rubidium zinc scandium nitride (RbZnScN2) in P-4m2 was studied in DFT-PBE, where its G_VRH equals 18.17 GPa, its aggregate Young's modulus Y (VRH) equals 48.86 GPa, its C11 equals 121.2 GPa, its C12 equals 57.75 GPa and its C13 equals 13.77 GPa.
CuGaS2 (copper gallium disulfide) in R-3m (biaxially strained by -1.5% in the (0001) plane) was studied in DFT-r2SCAN, where its volume equals 15 Å³/atom. As measured, unstrained CuGaS2 (I-42d) has a volume of 18.72 Å³/atom (diffraction).
TiO2 (titania) in Fm-3m (same cell size and shape as HfO2) was studied in PBE+SOC, where its calculated VBM–CBM gap equals 1.0 eV. Measurements on unstrained TiO2 (phase not stated) find a band gap of 3.2 eV.
ordered Mg2Ge0.5Si0.5O4 in P3m1 (-0.8% [0001] uniaxial strain) was studied in DFT-PBEsol, where its strain averaged over the two transverse directions equals 0.214 %.